Computed values

compound  symmetry  system  observed  method  remark  atomic volume [Å³ per atom]
VPt<sub>3</sub>Zn<sub>2</sub>  P4/mmm  biaxially strained by -1.6% in the (001) plane  -  SevenNet-l3i5 (machine-learned potential)  -  14.4
Hg<sub>2</sub>Cd<sub>3</sub>Se<sub>3</sub>Te<sub>2</sub>  R3m  -  -  SevenNet-0 (machine-learned potential)  -  32.7
Ni<sub>6</sub>Pd<sub>2</sub>Sn<sub>3</sub>Sb  Pmm2  -  -  r²SCAN+rVV10  -  15.9
C<sub>20</sub>H<sub>14</sub>N<sub>2</sub>S<sub>6</sub>  P2<sub>1</sub>/c  under 3 GPa pressure  C20H14N2S6 (P21/c) at ambient pressure: volume = 12.11 Å³/atom (271 K, diffraction)  PET-MAD-S 1.6+D3(BJ) (machine-learned potential)  -  10.0
Zr<sub>6</sub>GeBi<sub>2</sub>  P-62c  -  -  PBEsol  -  22.2
UAl<sub>3</sub>  Pm-3m  -  volume = 19.23 Å³/atom (diffraction)  HSEsol  not the ground state  19.5
V<sub>3</sub>MoC<sub>4</sub>  P4/mmm  -  -  GFN1-xTB (tight binding)  -  9.0
Ga<sub>3</sub>Al<sub>3</sub>N<sub>5</sub>P  Pmm2  -  -  PET-OMat-S (machine-learned potential)  -  12.5
La<sub>4</sub>SbP<sub>2</sub>Se  P2/m  -  -  HSE06  -  29.4
TiCoNi<sub>2</sub>  P4/mmm  -  -  WC  -  11.2
Mo3AlC2  P63/mmc  -  -  SOGGA  -  12.2
Sn2SiGe2  R3m  +2.4% biaxial strain in the (0001) plane  -  PBEsol  -  27.6
TaPd<sub>7</sub>  Fm-3m  -  -  mBEEF  -  14.8
LiLa<sub>2</sub>FeO<sub>6</sub>  R-3  -  -  PBEsol  not the ground state  11.0
MoMnAs  P4/nmm  -  -  PBEsol  not the ground state  14.9
Co4CuSe8  F-43m  -0.5% biaxial strain in the (111) plane  -  PET-OMat-S (machine-learned potential)  -  18.9
Ba<sub>2</sub>BiTaO<sub>6</sub>  C2/m  uniaxial [010] strain of -1.5%  -  HSE06  -  15.6
Ca<sub>2</sub>HfNbSe<sub>6</sub>  P4/mmm  -  -  r2SCAN  -  26.6
PtAu<sub>8</sub>  I4/mmm  -  -  r²SCAN+SOC  -  17.1
CrSO4  C2/c  -  -  PBEsol  -  13.9
UAs  Fm-3m  -  volume = 23.96 Å³/atom (diffraction)  LDA  -  22.3
LiScTaCoCu2Al3  Pm  -  -  r2SCAN  -  15.0
MgGe<sub>2</sub>  R-3m  -  -  LDA  -  20.5
MgPb<sub>4</sub>SSe<sub>4</sub>  I4/m  under 3 GPa pressure  -  PET-MAD-S 1.6 (machine-learned potential)  -  25.9